Computed values

* SrZnBiF (P4/nmm, No. 129), biaxial ε_∥ = +0.5%, (001) plane: hybrid DFT (HSE06) calculated electronic band gap 0.44 eV
* Sr2BaNbO6 (C2/m, No. 12), using the Sr2CaNbO6 cell parameters: DFT (r2SCAN) density of states within about 0.2 eV of the Fermi energy 0.887 states/eV per atom
* C20H16Cl4Cu4As4 (P-1, No. 2): r2SCAN+D3(BJ) (remark: doubtful: two programs disagree under rVV10) harmonic average of the effective mass of holes over crystal directions 6.790 m0
* Ta2CrAg (P4/mmm, No. 123): MACE-MPA-0 (machine-learned potential) (remark: doubtful: it relaxed to a cell whose proportions differ from the given one's by over 8%) elastic modulus C44 55.26 GPa, ν_H 0.324, polycrystalline longitudinal sound velocity 3.794 km/s, S-wave velocity of the polycrystalline material 1.935 km/s, Debye temperature Θ_D from the average sound velocity 253.1 K
* CBrN (Pmmn, No. 59), biaxial ε_∥ = -0.8%, (010) plane: r2SCAN+D3(BJ) mean atomic volume 21.6 A^3/atom
* CdMoF6 (R-3, No. 148), biaxial ε_∥ = -0.8%, (0001) plane: WC magnetic moment per atom 0.25 μ_B/atom
* CuS2C2O6F6 (P-1), -0.5% uniaxial strain along [010]: HSE06+D3(BJ) highest spin moment of any atom 0.815 μB
* Ca3PbSe4 (I4/mmm, No. 139): PET-OMat-S (machine-learned potential) S-wave velocity of the polycrystalline material 2.479 km/s, Debye temperature Θ_D from the average sound velocity 271.3 K
* CuPt-ordered Ga2PAs (R3m, No. 160): HSE06@PBE calculated electronic band gap 1.78 eV; vs measured: Ga2PAs (alloy, F-43m): band gap 2.0 eV (300 K)
* In2PbF4 (I4/mmm): rev-vdW-DF2 optical absorption threshold at 10 per micron 2.407 eV, spectral reflectance at 589 nm 25.14 %, index of refraction at 589 nm 3.011, imaginary part of the refractive index at 589 nm 0.019, index of refraction at 193 nm 1.532, imaginary part of the refractive index at 193 nm 0.918
* AuSbO2 (R-3m): DFT-PBEsol elastic modulus C44 5.64 GPa, ν_H 0.435, polycrystalline longitudinal sound velocity 3.880 km/s, S-wave velocity of the polycrystalline material 1.319 km/s, Debye temperature Θ_D from the average sound velocity 173.6 K
* NbIrCo (P63/mmc, No. 194): DFT-PBEsol mean atomic volume 13.6 A^3/atom
* TaMnAl2 (P4/mmm, No. 123): DFT-PBEsol elastic modulus C13 120.9 GPa, elastic modulus C33 168.1 GPa, elastic modulus C44 130.0 GPa, highest spin moment of any atom 2.090 μB, ν_H 0.279, polycrystalline longitudinal sound velocity 5.599 km/s
* Gd3NbO7 (C2221, No. 20), [010], [100] shear strain component = +1.5%: hybrid DFT (HSE06) calculated electronic band gap 4.16 eV
* CuCrO4 (Cmcm, No. 63), +1.6% uniaxial deformation along [100], cell otherwise fixed: DFT-PBEsol (remark: doubtful: this method may have relaxed the cell to another structure than the given one) density of states within about 0.4 eV of the Fermi energy 0.429 states/eV per atom
* SnAu2Cl8 (P-1): HSE06+D3(BJ) (remark: doubtful: it includes the strain energy of another functional's geometry) heat of formation -0.51 eV atom⁻¹
* high-temperature BaSiO3, biaxial ε_∥ = +2.4%, (001) plane: rigid-ion Morse (force field) mean atomic volume 16.9 A^3/atom
* MnFe3Co3Pt (Pmm2, No. 25), under biaxial strain of +2.4% in the (010) plane, other dimensions fixed: BEEF-vdW magnetic moment per atom 2.14 μ_B/atom
* KHf2PbO6 (C2/c, No. 15): SG4 density of states within about 0.4 eV of the Fermi energy 0.218 states/eV per atom
* MgMn2B2 (I4/mmm, No. 139): MACE-MPA-0 (machine-learned potential) bulk elastic modulus 139 GPa
* Hg2Zn2SeTe3 (P3m1, No. 156): hybrid DFT (HSE06) calculated lowest direct bandgap 0.327 eV
* Ba4Rh2AuZn (P-6m2, No. 187): SevenNet-0 (machine-learned potential) (remark: without LO-TO splitting) top zone-centre optical mode 149 cm-1
* K2AcBiSe4 (P2/m): hybrid DFT (HSE06) lattice constant a 7.647 angstrom, unit-cell edge length b 4.429 angstrom, lattice parameter c 8.127 angstrom, ρ_calc 5.277 g/cm³, ⟨d_NN⟩ 3.095 angstrom, β (conventional cell) 108.3 degrees
* Cd2Pb3O8 (C2/m): DFT (r2SCAN) ρ_calc 8.196 g/cm³, ⟨d_NN⟩ 2.179 angstrom, lattice constant a 10.88 angstrom, unit-cell edge length b 6.569 angstrom, lattice parameter c 5.692 angstrom, β (conventional cell) 103.9 degrees
* BaInCuS3 (Cmcm, No. 63): DFT (r2SCAN) median optical transition energy 5.351 eV
* Ga2Al4P5As (Cm, No. 8), biaxial ε_∥ = +1%, (001) plane: GFN1-xTB (tight binding) mean atomic volume 22.1 A^3/atom
* α-cristobalite GeO2, [100] axis strained uniaxially by +1%: DD-RSH-CAM calculated lowest direct bandgap 8.268 eV; vs measured: unstrained GeO2 (rutile, P42/mnm): band gap 4.68 eV (10 K, optical absorption)
* Rb2TaBr2I4 (I4/mmm, No. 139): hybrid DFT (HSE06) (remark: doubtful: it includes the strain energy of another functional's geometry) heat of formation -1.21 eV atom⁻¹
* Ba3Ag3Cd2InGe6 (F222, No. 22), [010], [100] shear strain component = +2.25%: DFT (r2SCAN) ⟨d_NN⟩ 2.822 angstrom, shortest In nearest-neighbour distance 2.772 angstrom, distance from indium to the furthest atom in its first coordination sphere 2.806 angstrom
* VTi2Si2C5 (P3m1, No. 156), biaxial ε_∥ = -1.5%, (11-20) plane: MACE-MPA-0 (machine-learned potential) strain energy per atom 4.039 meV atom⁻¹, avg. in-plane stress (+ = tension) -3.640 GPa
* Cu (Fm-3m): WC bulk elastic modulus 170 GPa; vs measured: bulk modulus 140 GPa (cold-drawn)
* Ti3C2As (P63/mmc, No. 194): r2SCAN+D3(BJ) density of states within about 0.4 eV of the Fermi energy 0.412 states/eV per atom